Within LDA, Si2 Ti1 (I4/mcm, #140) (remark: doubtful: it includes the strain energy of another functional's geometry) is found to have an energy of formation of -0.1 eV/atom. In experiments on Si2 Ti1 (Fddd), the formation enthalpy is -42.9 kcal/mol (298 K). Within r²SCAN, Al3 Ir1 Ni1 Pt1 (P4mm, #99) is found to have a phonon-limited resistivity at 300 K of 13 μΩ cm. zinc-blende InSb was studied in PBEsol, where its volume equals 35 Å³/atom. Experiment gives InSb (F-43m) a volume of 33.85 Å³/atom (diffraction). Al2 Ca1 Se4 (I-4, #82) was studied in PET-OMAD-S+D3(BJ) (machine-learned potential), where its shear modulus (Hill average) equals 18.57 GPa, its Young's modulus (Hill average) equals 47.55 GPa, its elastic constant C11 equals 86.58 GPa, its elastic constant C12 equals 20.77 GPa, its elastic constant C13 equals 22.97 GPa and its elastic constant C33 equals 39.23 GPa. H3 I1 K4 (Pm-3m, #221) was studied in PBEsol, where its hole mass (harmonic mean over directions) equals 3.937 m_e, its shear modulus (Hill average) equals 8.10 GPa, its Young's modulus (Hill average) equals 20.14 GPa, its highest zone-centre vibration of the computed cell equals 427.9 cm⁻¹, its Poisson's ratio (Hill average) equals 0.244 and its longitudinal speed of sound in a polycrystal equals 3.577 km/s. wurtzite ZnO (P6₃mc, #186) (+1.5% equibiaxial strain in (0001)) was studied in PBEsol (remark: without LO-TO splitting), where its top optical phonon equals 519 cm-1. Experiment gives unstrained ZnO (P63mc) a highest zone-centre phonon of 551.7 cm⁻¹ (single crystal, 10 K, inelastic neutron scattering). Within PBE, B1 Mo1 (P-6m2, #187) is found to have a volume of 11 Å³/atom. In the lab, B1 Mo1 (I41/amd) shows a volume of 10.23 Å³/atom (diffraction). Within PBE, Al2 N1 (I4₁/amd, #141) is found to have a density of states within about 0.2 eV of the Fermi level of 0.385 states/eV per atom.